Computed values

When Ni3CoSi4 [Pm, No. 6] (under an applied pressure of 4 GPa) is calculated with SevenNet-l3i5 (machine-learned potential), the volume is 11.8 Å³ per atom. In the lab, unstrained K1.5Na0.5CrO4 (P-3m1) shows a volume of 15.97 Å³/atom (diffraction). When trigonal K1.5Na0.5CrO4 (uniaxially strained by -3% along [0001]) is calculated with SevenNet-l3i5 (machine-learned potential), the volume is 16.5 Å³ per atom. We ran PET-OMat-S+D3(BJ) (machine-learned potential) on CuAu-ordered In0.5Ga0.5Sb [P-4m2, No. 115] and found that its volume is 31.8 Å³ per atom. We ran vdW-DF on Pt3ZrSe8 [P2/m, No. 10] ((001) in-plane biaxial strain of +1.6%) (remark: doubtful: it relaxed to a cell whose proportions differ from the given one's by over 8%) and found that its volume is 26.5 Å³ per atom. When CrTiC2 [R-3m, No. 166] is calculated with PBEsol, the volume is 8.9 Å³ per atom. We ran PET-OMat-S (machine-learned potential) on ordered NiZnSb0.5As0.5 [P4mm, No. 99] (uniaxially strained by -1.5% along [001]) and found that its volume is 15.2 Å³ per atom. We ran PET-MAD-S 1.6 (machine-learned potential) on In2SbAs [P3m1] and found that its volume is 31.6 Å³ per atom. We ran PBEsol on BiFeZr2Te2 [P-4m2, No. 115] and found that its volume is 22.2 Å³ per atom. When Ti2KCP [P4mm, No. 99] ((110) in-plane biaxial strain of -0.75%) is calculated with MACE-MPA-0 (machine-learned potential), the volume is 21.2 Å³ per atom. Experimentally, Zr0.5Ti0.5Se2 (P2/m) has a volume of 23.13 Å³/atom (diffraction). When ordered Zr0.5Ti0.5Se2 [I-4m2, No. 119] is calculated with PW91, the volume is 25.3 Å³ per atom. We ran PBE+D3(BJ) on Cd2AsCl [R3m] and found that its volume is 29.2 Å³ per atom. In the lab, Ag2S (P21/c) shows a volume of 18.93 Å³/atom (diffraction). We ran r2SCAN on Ag2S [Pn-3m, No. 224] and found that its volume is 26.0 Å³ per atom.